Computed values

When PdAuSn8 (P2/c) (2 + 2 superlattice) is calculated with vdW-DF-cx, the DOS within ~0.4 eV of E_F is 0.397 states/eV per atom. We ran AM05 on Y4PdAuPb2 (Pm, #6) (1 + 1 superlattice) and found that its DOS within ~0.4 eV of E_F is 0.669 states/eV per atom. We ran HISS on TaNb3Co2Ni2 (I4mm) (1 + 1 superlattice) and found that its DOS within ~0.4 eV of E_F is 0.246 states/eV per atom. When Sc2ZrO (P63/mmc, #194) is calculated with DFT-PBEsol, the DOS within ~0.4 eV of E_F is 0.884 states/eV per atom. We ran DFT-r2SCAN on ordered Hf0.5Zr0.5B2 (P6/mmm, #191) (1 + 1 superlattice) and found that its DOS within ~0.4 eV of E_F is 0.097 states/eV per atom, its VRH shear modulus G is 246.1 GPa, its polycrystalline Young's modulus (Hill) is 555.6 GPa, its elastic stiffness constant C11 is 600.1 GPa, its elastic stiffness constant C12 is 59.07 GPa and its elastic stiffness constant C13 is 120.6 GPa. Measurements on Hf0.5Zr0.5B2 (alloy, P6/mmm) find a Young's modulus of 528.2 GPa (98% dense, micro-indentation). When CaGeN (P4/nmm) is calculated with DFT-r2SCAN, the DOS within ~0.4 eV of E_F is 0.158 states/eV per atom, the VRH shear modulus G is 56.71 GPa, the polycrystalline Young's modulus (Hill) is 140.4 GPa, the elastic stiffness constant C11 is 132.7 GPa, the elastic stiffness constant C12 is 62.70 GPa and the elastic stiffness constant C13 is 37.29 GPa. When Hf2Ti2In2AlGa (Pmm2) (2 + 2 superlattice) is calculated with r2SCAN+SOC, the DOS within ~0.4 eV of E_F is 0.677 states/eV per atom. We ran DFT-r2SCAN on ZrTiTaVN2 (Pma2, #28) (2 + 2 superlattice) and found that its DOS within ~0.4 eV of E_F is 0.457 states/eV per atom. When ordered GeAs0.5P0.5 (Amm2, #38) (1 + 1 superlattice) is calculated with DFT-r2SCAN, the DOS within ~0.4 eV of E_F is 0.229 states/eV per atom. When LaWFe (Imma, #74) is calculated with DFT-PBEsol, the DOS within ~0.4 eV of E_F is 1.156 states/eV per atom. When ZrTa2N (P4/nmm) is calculated with LAK, the DOS within ~0.4 eV of E_F is 0.611 states/eV per atom. When Ca4CdSnPb (R3m, #160) (1 + 1 superlattice) is calculated with DFT-PBEsol, the DOS within ~0.4 eV of E_F is 0.273 states/eV per atom. When Ca3MgC (Pm-3m, #221) is calculated with LAK, the DOS within ~0.4 eV of E_F is 0.934 states/eV per atom. We ran DFT-PBEsol on ordered RhAl0.5In0.5 (R-3m, #166) (2 + 2 superlattice) and found that its DOS within ~0.4 eV of E_F is 0.461 states/eV per atom. When SrCaAgMg (Pm, #6) (1 + 1 superlattice) is calculated with DFT-PBEsol, the DOS within ~0.4 eV of E_F is 0.768 states/eV per atom. When ordered YSi0.5Ge0.5 (Amm2, #38) (1 + 1 superlattice) is calculated with mBEEF, the DOS within ~0.4 eV of E_F is 0.478 states/eV per atom. When cobalt monosilicide (C2/m, #12) is calculated with DFT (LDA), the DOS within ~0.4 eV of E_F is 0.580 states/eV per atom. We ran HSEsol on IrPtSi2 (P21/c, #14) (2 + 2 superlattice) and found that its DOS within ~0.4 eV of E_F is 0.115 states/eV per atom. We ran DFT-r2SCAN on Ta2Ti2WRu3 (P4mm, #99) (2 + 2 superlattice) and found that its DOS within ~0.4 eV of E_F is 0.498 states/eV per atom. We ran DFT-r2SCAN on ordered Zr0.5Ti0.5Pd2 (Cmmm, #65) and found that its DOS within ~0.4 eV of E_F is 0.576 states/eV per atom. We ran WC on TaMoC2 (P-6m2, #187) (1 + 1 superlattice) and found that its DOS within ~0.4 eV of E_F is 0.521 states/eV per atom. We ran DFT-r2SCAN on Ru2NiPt8Au (Pmm2, #25) (2 + 2 superlattice) and found that its DOS within ~0.4 eV of E_F is 1.043 states/eV per atom, its near-E_F spin polarization is -2.23 % and its highest spin magnetic moment among all atomic sites is 1.634 μB. When CaRu2SiGe (I4mm, #107) is calculated with DFT (LDA), the DOS within ~0.4 eV of E_F is 0.464 states/eV per atom. When CaMgLa2Ga8 (P-4m2, #115) (1 + 1 superlattice) is calculated with TM, the DOS within ~0.4 eV of E_F is 0.565 states/eV per atom. When Y2MnRh2 (Immm) is calculated with DFT-PBEsol, the DOS within ~0.4 eV of E_F is 0.830 states/eV per atom, the near-E_F spin polarization is -23.32 % and the highest spin magnetic moment among all atomic sites is 3.398 μB. When Y2CrFeIn (Pmma) (2 + 2 superlattice) is calculated with DFT-r2SCAN, the DOS within ~0.4 eV of E_F is 0.903 states/eV per atom. When SrCaMgGa7 (Pmm2, #25) (1 + 1 superlattice) is calculated with DFT-r2SCAN, the DOS within ~0.4 eV of E_F is 0.215 states/eV per atom. When La2CoNi (P-3m1) (3 + 3 superlattice) is calculated with WC, the DOS within ~0.4 eV of E_F is 0.955 states/eV per atom. When Ti2Cr (I4/mmm, #139) is calculated with TPSS, the DOS within ~0.4 eV of E_F is 1.635 states/eV per atom. We ran DFT-PBEsol on Ni4GeSi (P4/mmm) and found that its DOS within ~0.4 eV of E_F is 0.430 states/eV per atom. We ran DFT (LDA) on Nb2SnSiAs2 (P21/m) (2 + 2 superlattice) and found that its DOS within ~0.4 eV of E_F is 0.315 states/eV per atom. We ran DFT-r2SCAN on CuGeAsS (R3m, #160) and found that its DOS within ~0.4 eV of E_F is 0.089 states/eV per atom.